## arsenopyrite FeAsS, (001) biaxial strain, ε = -1.5%
r2SCAN meta-GGA results
volume: 13.9 Å³ per atom
expt.: unstrained FeAsS (P21/c): volume 14.62 Å³/atom (diffraction)

## Fe2PtNi (Pmmm, #47), (010) biaxial strain, ε = +3%
PET-OMat-S (machine-learned potential) results
energy relative to the unstrained cell: 13.82 meV/atom
mean in-plane stress, positive in tension: 5.384 GPa

## ordered Si0.5Ge0.5O2 (P21/c, #14), (001) biaxial strain, ε = +2.25%
mBJ results
mean electron effective mass: 0.40 electron masses

## LaLuO3 (P3m1, #156), +1.6% axial strain along [0001] at fixed cross-section
DFT (PBE) results
remark: without LO-TO splitting
highest zone-center phonon frequency: 505 cm⁻¹

## FeSi-type CoSi
DFT (PBE) results
formation energy: -0.51 eV per atom
expt.: formation enthalpy -100 kJ/mol (298 K)

## Pd2Ge (P63/mmc, #194), pressurized to 10 GPa
DFT (PBE) results
volume: 14.5 Å³ per atom

## WP (P63mc)
RPBE results
remark: doubtful
mean Fermi velocity: 4.265 10⁵ m/s

## RbCuMnS2 (I-4m2, #119), (001) biaxial strain, ε = -4.5%
DFT (PBE) results
mean electron effective mass: 1.96 electron masses

## zinc-blende InSb (F-43m, #216)
DFT (PBE) results
shear modulus (Hill average): 19.37 GPa
Young's modulus (Hill average): 49.52 GPa
elastic constant C11: 54.34 GPa
elastic constant C12: 28.61 GPa
elastic constant C44: 25.49 GPa
Poisson's ratio (Hill average): 0.278
expt.: shear modulus 23 GPa (isotropic average), Young's modulus 61.9 GPa (zincblende, isotropic polycrystal average), C11 68.47 GPa (zincblende, 298 K), C12 36.7 GPa (zincblende, 298 K), C44 31.1 GPa (cubic), Poisson's ratio 0.27 (sphalerite)

## La3PbC (Pm-3m)
PET-MAD-S 1.6 (machine-learned potential) results
volume: 28.2 Å³ per atom

## ZrSe2 (P42/nmc)
GFN1-xTB (tight binding) results
volume: 23.9 Å³ per atom

## PdNiSi4 (R-3m, #166)
DFT (PBE) results
bulk modulus: 133 GPa

## cubic GeTiO3
SevenNet-0 (machine-learned potential) results
remark: without LO-TO splitting
highest zone-center phonon frequency: 531 cm⁻¹

## InGa2Al2Sb5 (R3m), -2% biaxial strain in the (0001) plane
PET-MAD-S 1.6 (machine-learned potential) results
volume: 29.5 Å³ per atom

## Zr3Mo3Bi2 (R32, #155), (0001) biaxial strain, ε = -2%
r²SCAN+SOC results
remark: doubtful
density of states within about 0.2 eV of the Fermi level: 0.499 states/eV per atom

## TaVO5 (P21/m, #11)
DFT-LDA results
remark: doubtful
mean electron effective mass: 2.89 electron masses

## Al2AsBi (P3m1, #156), using the Al2AsSb cell parameters
DFT (PBEsol) results
lowest optical phonon at the zone centre (negative if imaginary): 32.35 cm⁻¹

## ordered Mg0.2Zn0.8O (Cm, #8)
AM05 results
theoretical smallest direct gap: 1.216 eV
expt.: Mg0.2Zn0.8O (alloy, Fm-3m): smallest direct gap 4.73 eV (film, abstract says band gap)

## ordered Mg0.25Zn0.75O (Amm2, #38), uniaxially strained by -2.4% along [010]
vdW-DF-cx results
volume: 11.9 Å³ per atom

## Mo4SSe5Te2 (P3m1, #156), P3m1 ordering, 12% unlike pairs
GLLB-SC results
hole mass (harmonic mean over directions): 1.016 m_e

## Bi2Te3, sheet
DFT (PBEsol) results
ionization potential: 5.39 eV

## W2N (P-31m, #162), using the Nb2N cell parameters
DFT-LDA results
density of states within about 0.2 eV of the Fermi level: 0.583 states/eV per atom

## RbKCa2F6 (Fm-3m, #225)
vdW-DF2 results
mean electron effective mass: 0.54 electron masses

## LiBiBr4, sheet, biaxial strain ε∥ = +0.5%
DFT-LDA results
remark: doubtful
hole mass (harmonic mean over directions): 1.255 m_e